Computed values

hybrid DFT (HSE06) predicts that La₃Mg₂SbO₉ (P3̄c1) has a theoretical E_gap of 5.47 eV.

DD-r2SCANH with spin-orbit coupling predicts that potassium tantalate (KTaO₃) (Fd3̄m) has a theoretical E_gap of 5.89 eV. In the lab, KTaO3 (Fd-3m) shows a band gap of 4.6 eV (powder).

DFT (r2SCAN) gives vanadium diiodide (VI₂) (Pnnm) a theoretical E_gap of 1.42 eV.

hybrid DFT (HSE06) predicts that Cs₄BSe₂I₃ (C2/m) has a theoretical E_gap of 4.52 eV.

hybrid DFT (HSE06) predicts that Os₃As₄Te₂ (Pnnm) has a theoretical E_gap of 1.23 eV.

DD-r2SCANH with spin-orbit coupling predicts that NaScSe₂ (Fd3̄m) has a theoretical E_gap of 2.33 eV.

hybrid DFT (HSE06) gives ZrPCl (Pmmn) a theoretical E_gap of 0.75 eV.

DFT (PBE) predicts that SmLuO₃ (Cmcm) (remark: 4f levels left out) has a theoretical E_gap of 2.24 eV.

DFT (r2SCAN) predicts that Mn₈Zn₅Al₃ (I4/mmm) has a theoretical E_gap of 0.00 eV.

hybrid DFT (HSE06) predicts that ε-iron oxyhydroxide has a theoretical E_gap of 3.25 eV.

hybrid DFT (HSE06) gives Ba7Gd2O10 (R-3m) a theoretical E_gap of 3.38 eV.

DFT (PBE) predicts that EuMgIn₃ (I4̄m2) has a theoretical E_gap of 0.00 eV.

hybrid DFT (HSE06) predicts that Tl₅S₂Br (I4/mcm) has a theoretical E_gap of 0.74 eV.

hybrid DFT (HSE06) predicts that monoclinic silver carbonate has a theoretical E_gap of 1.90 eV. As measured, Ag2CO3 (P21/m) has a band gap of 2.5 eV (monoclinic).

DFT (r2SCAN) gives BaSn₃ (I4/mmm) a theoretical E_gap of 0.00 eV. Experiment gives BaSn3 (P63/mmc) a band gap of 0 eV (metallic, no gap).

an optimally tuned hybrid with spin-orbit coupling gives GaAl(BO₃)₂ (R3̄) a theoretical E_gap of 8.58 eV.